hexagonal Y₃MnAl₃Sn₂ in P6̄2m, #189
functional: optPBE-vdW
density of states within about 0.2 eV of the Fermi level: 0.641 states/eV per atom
spin polarisation near the Fermi level: -60.21 %
largest spin moment on one atom: 2.006 μB

CoNi5In2 in I4/mmm
functional: PBEsol+SOC
density of states within about 0.2 eV of the Fermi level: 1.101 states/eV per atom
largest spin moment on one atom: 1.363 μB
largest orbital moment on one atom, in size: 0.128 μB

tetragonal TiNiZn₅ in P4/mmm, #123, (001) in-plane biaxial strain of +2.4%
functional: DFT-r2SCAN
density of states within about 0.2 eV of the Fermi level: 0.366 states/eV per atom
mean in-plane stress, positive in tension: 1.884 GPa

orthorhombic ZrRhPdAg in Pmmm, #47, at the lattice parameters of ZrRhPdCu
functional: DFT-HSE06
density of states within about 0.2 eV of the Fermi level: 0.146 states/eV per atom

hexagonal FeMg₆Ge₂ in P6̄2m, #189
functional: DFT-r2SCAN
density of states within about 0.2 eV of the Fermi level: 0.483 states/eV per atom
spin polarisation near the Fermi level: -26.65 %

cubic TiCo₃ in Pm3̄m, #221, at the lattice parameters of ZrCo₃
functional: DFT-r2SCAN
remark: doubtful
density of states within about 0.2 eV of the Fermi level: 0.748 states/eV per atom
mean Fermi velocity: 2.673 10⁵ m/s
spin polarisation near the Fermi level: -90.81 %
shear modulus (Hill average): 47.91 GPa
Young's modulus (Hill average): 123.1 GPa
elastic constant C11: 114.7 GPa

hexagonal Zr₃Ir₂PdAl₃ in P6̄2m, #189
functional: DFT-HSE06
density of states within about 0.2 eV of the Fermi level: 0.311 states/eV per atom

cubic WAgCoCu in F4̄3m, #216
functional: DFT-HSE06
remark: doubtful
density of states within about 0.2 eV of the Fermi level: 0.403 states/eV per atom
largest spin moment on one atom: 2.002 μB

Nb5W4Co in P4/mmm, +3% biaxial strain in the (100) plane
functional: DFT (LDA)
remark: not the ground state; doubtful
density of states within about 0.2 eV of the Fermi level: 0.806 states/eV per atom

monoclinic AuSn₄InSb₄ in P2, #3, at 4.5 GPa
functional: WC
density of states within about 0.2 eV of the Fermi level: 0.479 states/eV per atom

tetragonal La₂Pd₂Sn in P4/mbm, #127, at the lattice parameters of U₂Pd₂Sn
functional: DFT-r2SCAN
density of states within about 0.2 eV of the Fermi level: 0.524 states/eV per atom

PdCuSn4 in P4/mmm
functional: mBEEF
density of states within about 0.2 eV of the Fermi level: 0.319 states/eV per atom

orthorhombic Ru₃In₂B₂ in Cmmm, #65
functional: DFT-HSE06
density of states within about 0.2 eV of the Fermi level: 0.377 states/eV per atom

orthorhombic Sc₂MnS in Cmcm, #63
functional: DFT-PBEsol
density of states within about 0.2 eV of the Fermi level: 0.969 states/eV per atom

tetragonal ordered Ta₀.₈Nb₀.₂Mo in P4/mmm, #123, +0.75% [100]/[001] shear strain
functional: DFT-PBEsol
density of states within about 0.2 eV of the Fermi level: 0.637 states/eV per atom
energy relative to the unstrained cell: 0.179 meV/atom
shear stress: 0.487 GPa

rhombohedral CuInTe₂ (copper indium telluride) in R3m, #160
functional: DFT-PBEsol
density of states within about 0.2 eV of the Fermi level: 0.135 states/eV per atom
shear modulus (Hill average): 17.68 GPa
Young's modulus (Hill average): 47.37 GPa
energy relative to the I-42d structure: 43.37 meV/atom
Poisson's ratio (Hill average): 0.340
longitudinal speed of sound in a polycrystal: 3.454 km/s
experiment: CuInTe2 (I-42d): longitudinal speed of sound = 3.52 km/s (at room temperature, by ultrasonic pulse-echo, on a polycrystal); CuInTe2 (chalcopyrite, I-42d): Young's modulus = 64 GPa (ultrasound); CuInTe2 (I-42d): Poisson's ratio = 0.313